ordered CsPbBr2.5I0.5 [No. 65], (010)-plane biaxial strain: +0.8% by GGA-PBEsol → volume 42.5 Å³/atom
sibirskite (CaHBO3), (001)-plane biaxial strain: +2% by GGA-PBE → volume 11.1 Å³/atom; vs observed: unstrained CaHBO3 (P21/c): volume 10.61 Å³/atom (diffraction)